Calculated properties

DFT (PBEsol) run on T′-type La326 finished: lowest optical phonon frequency at Γ (imaginary shown as negative) = 63.16 cm⁻¹
DFT (PBEsol) run on tetragonal AgIn2PS2 (No. 119) finished: enthalpy of formation = -0.34 eV per atom
DFT (r2SCAN) run on orthorhombic BaSeBr (No. 71), uniaxially strained by -4.5% along [010] finished: strain-induced change in total energy = 5.735 meV atom⁻¹, uniaxial stress (tension positive) = -1.137 GPa
rev-vdW-DF2 run on trigonal ScGe2SbSe5 (No. 156) finished: volume per atom = 24.7 A^3/atom
hybrid DFT (HSE06) run on tetragonal NaLiSc2Te4 (No. 82), in the NaLiGa2Te4 lattice finished: calculated minimum vertical band gap = 2.880 eV
WC run on zinc-blende CdTe (F-43m), +2% biaxial strain in the (111) plane finished: strain-induced change in total energy = 5.781 meV atom⁻¹, half-trace of the in-plane stress tensor (compression negative) = 1.418 GPa
DFT (PBEsol) run on monoclinic yttrium niobate (No. 13) finished: polycrystalline longitudinal sound velocity = 6.700 km s⁻¹, polycrystalline transverse sound velocity = 3.514 km s⁻¹, θD from the mean sound velocity = 510.9 K
r2SCAN+D4 run on orthorhombic SrCdO2 (No. 62) (remark: doubtful) finished: total (electronic + ionic) dielectric constant = 14.5
DFT (PBEsol) run on tetragonal CdAg (No. 141), in the AuAg lattice finished: resistivity ρ at 300 K = 3.0 μΩ·cm [experiment: unstrained CdAg (Pm-3m): resistivity = 6.6 μΩ cm (298 K)]
optB86b-vdW run on tetragonal Pb4PBiO (No. 107) (remark: doubtful: it includes the strain energy of another functional's geometry) finished: enthalpy of formation = -0.20 eV per atom
DFT (r2SCAN) run on rhombohedral BaTiO3 (R3m), +3% biaxial strain in the (10-10) plane finished: volume per atom = 13.6 A^3/atom [experiment: unstrained BaTiO3 (R3m): volume = 12.84 Å³/atom (diffraction)]
DFT (LDA) run on cubic Sr2SiGeO6 (No. 225) finished: calculated minimum vertical band gap = 1.284 eV
SCAN run on tetragonal Cd2TeSe (No. 115) (remark: doubtful: it includes the strain energy of another functional's geometry) finished: mixing enthalpy with respect to F-43m CdTe and F-43m CdSe = 14.05 meV atom⁻¹
MACE-MPA-0 (machine-learned potential) run on monoclinic Nb2S5 (No. 15) finished: lowest optical phonon frequency at Γ (imaginary shown as negative) = -57.72 cm⁻¹
SOGGA11-X run on rhombohedral MgTl2Se4 (No. 166) finished: calculated minimum vertical band gap = 2.314 eV
DFT (r2SCAN) run on monoclinic B5N2PAs2 (No. 8) finished: average electron effective mass = 0.47 m0